Measurements on unstrained GaSb0.5As0.5 (alloy, F-43m) find a band gap of 0.81 eV.
Task: estimate the HSE result for CuAu-ordered GaSb₀.₅As₀.₅ (space group P-4m2) (-0.5% biaxial strain in the (001) plane).
Answer: calculated minimum direct band gap 0.405 eV

Task: estimate the GGA-PBEsol result for anhydrite (CaSO4) (space group Cmcm) (+1.6% uniaxial strain along [100]).
Answer: calculated minimum direct band gap 6.517 eV

Experiment gives unstrained RbBr (Fm-3m) a band gap of 7.7 eV (single crystal).
Task: estimate the GW (G₀W₀@PBE) result for NaCl-type rubidium bromide (-1.5% biaxial strain in the (110) plane).
Answer: calculated minimum direct band gap 6.635 eV

In the lab, InGaS3 (P61) shows a band gap of 2.73 eV (imaging spectroscopic ellipsometry).
Task: estimate the HSE06@PBE result for monoclinic InGaS₃ (space group C2/m).
Answer: calculated minimum direct band gap 1.798 eV

In the lab, Zr0.5Ti0.5O2 (alloy, Pbcn) shows a band gap of 3.65 eV (diffuse reflectance at room temperature).
Q: What does r²SCAN give for monoclinic ordered Zr₀.₅Ti₀.₅O₂ (space group C2)?
A: The calculated minimum direct band gap is 4.068 eV.

Experimentally, SiC (3C, F-43m) has a smallest direct gap of 6.0 eV (298 K).
Q: What does r²SCAN give for hexagonal silicon carbide (SiC) (space group P6₃mc)?
A: The calculated minimum direct band gap is 3.514 eV.

Task: estimate the HSE result for rhombohedral Na₂Nb₂O₃S₃ (space group R3).
Answer: calculated minimum direct band gap 2.098 eV

Task: estimate the PBE0@PBE result for BaTeO4 (space group F-43m).
Answer: calculated minimum direct band gap 4.552 eV

Measurements on SnO2 (P42/mnm) find a band gap of 3.8 eV (rutile, powder, UV-vis-NIR diffuse reflectance).
Task: estimate the rSCAN result for rutile tin dioxide.
Answer: calculated minimum direct band gap 1.760 eV

Q: What does HSE03 give for rhombohedral ordered In₀.₄Al₀.₆P (space group R3m)?
A: The calculated minimum direct band gap is 2.271 eV.

Q: What does HSE06@PBE give for orthorhombic Ca₃PSb (space group Pmm2) (remark: doubtful: the step to a band edge, which was taken from another method's bands, may not hold here)?
A: The calculated minimum direct band gap is 0.964 eV.

Task: estimate the DFT-LDA result for monoclinic ScAl₃O₆ (space group Pm) (on the lattice of GaAl3O6).
Answer: calculated minimum direct band gap 3.606 eV